Calculated properties

formula	symmetry	system	experiment	functional	remark	result
Sr$_{4}$N$_{2}$HBr	R$\bar{3}$m	-	-	optB88-vdW	doubtful	hole mass (harmonic mean over directions) 2.707 m_e
VNi$_{2}$Zn	P4/mmm	-	-	SCAN	-	density of states within about 0.2 eV of the Fermi level 0.602 states/eV per atom; mean Fermi velocity 3.926 10⁵ m/s
AlB2-type hafnium diboride	-	-	-	HSE12s	-	density of states within about 0.4 eV of the Fermi level 0.084 states/eV per atom
spinel MgV2O4	Fd-3m	-1.6% uniaxial strain along [001]	-	r²SCAN	not the ground state	magnetic moment 0.57 μB/atom
Li$_{4}$CuNI$_{2}$	Immm	-	-	r²SCAN	-	formation energy -0.90 eV/atom
Ti$_{2}$Ir$_{3}$RhSn$_{2}$	C222	-	-	PBEsol	-	bulk modulus 231 GPa
In2Ga2Sb3As	P3m1	-1.5% biaxial strain in the (0001) plane	-	PBEsol	without LO-TO splitting	highest zone-center phonon 217 cm-1
Cs$_{2}$MgI$_{4}$	I4/mmm	-	-	PBEsol	without LO-TO splitting	highest zone-center phonon 190 cm-1
AuMg$_{5}$	P$\bar{6}$2m	-	-	HSE06	-	density of states within about 0.2 eV of the Fermi level 0.225 states/eV per atom
Ag$_{2}$POF$_{5}$	Imm2	-	-	PBEsol	-	lowest optical phonon at the zone centre (negative if imaginary) -32.88 cm⁻¹; mean electronic relative permittivity 2.423; long-wavelength refractive index (mean over directions) 1.556
PTaO$_{4}$	Cm	-	-	vdW-DF-cx	-	hole mass (harmonic mean over directions) 1.752 m_e
6H-silicon carbide	-	-	SiC (3C, F-43m): smallest direct gap = 6.0 eV (298 K)	PBEsol+D3(BJ)	-	computed smallest direct gap 3.093 eV
Y6P3TeS2	C2/m	-	-	PET-OMAD-S (machine-learned potential)	-	bulk modulus 88 GPa
Ba2Ag5SbSe5S	Cm	-	-	PBEsol	-	electron effective mass 0.51 m_e
Hf$_{2}$Rh$_{2}$AsP	P$\bar{4}$m2	-	-	SevenNet-0 (machine-learned potential)	-	elastic constant C44 12.36 GPa; Poisson's ratio (Hill average) 0.458; longitudinal speed of sound in a polycrystal 4.125 km/s; transverse speed of sound in a polycrystal 1.145 km/s; elastic Debye temperature 147.7 K
Ca$_{2}$Ag$_{3}$Sn	R$\bar{3}$m	-	-	HISS+SOC	-	density of states within about 0.2 eV of the Fermi level 0.371 states/eV per atom
ruthenium disulfide	Pnnm	-	RuS2 (Pa-3): band gap = 1.4 eV	HSE06	-	computed band gap 1.95 eV
zinc-blende MgSe	F-43m	+3% biaxial strain in the (001) plane	unstrained MgSe (halite type, Fm-3m): refractive index = 2.48 (at 589 nm); unstrained MgSe (rock-salt, Fm-3m): electronic permittivity = 5.95	LDA	-	lowest optical phonon at the zone centre (negative if imaginary) 262.0 cm⁻¹; mean electronic relative permittivity 4.795; long-wavelength refractive index (mean over directions) 2.190; birefringence (extraordinary less ordinary index) -0.010
YVO4	I41/amd	-	refractive index = 2.1 (tetragonal, single crystal, average index)	G0W0+BSE	-	binding energy of the lowest direct exciton 1.082 eV; energy of the lowest bright exciton 4.584 eV; refractive index at 589 nm with excitons 2.049
IrNiGeSi	Pmn2$_{1}$	-	-	PET-OMat-S (machine-learned potential)	-	formation energy -0.47 eV/atom
TaMo	Cmme	-	-	AM05	-	density of states within about 0.2 eV of the Fermi level 0.664 states/eV per atom; mean Fermi velocity 6.077 10⁵ m/s
Mg4PtPdGe2	P-6m2	-	-	HSE06	-	volume 17.7 Å³/atom
NiAs-type PtSn	-	-	-	HISS	-	lowest optical phonon at the zone centre (negative if imaginary) 81.50 cm⁻¹
Mg2CdZn2Se5	R3m	-	-	GW (G₀W₀@r2SCAN)	-	computed smallest direct gap 2.421 eV
Hf3TaC4	Pmmm	-	-	LDA	-	density of states within about 0.2 eV of the Fermi level 0.202 states/eV per atom
Sc2TeS	R3m	+2% biaxial strain in the (11-20) plane	-	HSE06	-	computed band gap 0.00 eV
NiCu	R$\bar{3}$m	-	-	EAM (force field)	without LO-TO splitting	highest zone-center phonon 304 cm-1
ZrSi$_{2}$C$_{3}$	Imm2	-	-	SevenNet-0 (machine-learned potential)	without LO-TO splitting	highest zone-center phonon 777 cm-1
T-yttrium niobate	-	+1.6% equibiaxial strain in (001)	unstrained YNbO4 (C2/c): volume = 12.36 Å³/atom (diffraction)	r²SCAN	-	volume 12.6 Å³/atom
BaV$_{2}$F$_{6}$	P$\bar{3}$1m	-	-	PBEsol	not the ground state	shear modulus (Hill average) 16.22 GPa; Young's modulus (Hill average) 44.98 GPa; elastic constant C11 88.28 GPa; elastic constant C12 63.17 GPa; elastic constant C13 55.69 GPa; elastic constant C33 73.88 GPa
BeCd$_{2}$S$_{2}$Se	I$\bar{4}$m2	-	-	EV93	-	computed band gap 1.98 eV
CaSn$_{2}$Se$_{3}$	Immm	[001]–[010] shear strain: +0.75%	-	SG4	doubtful	mean electronic relative permittivity 18.39; long-wavelength refractive index (mean over directions) 4.288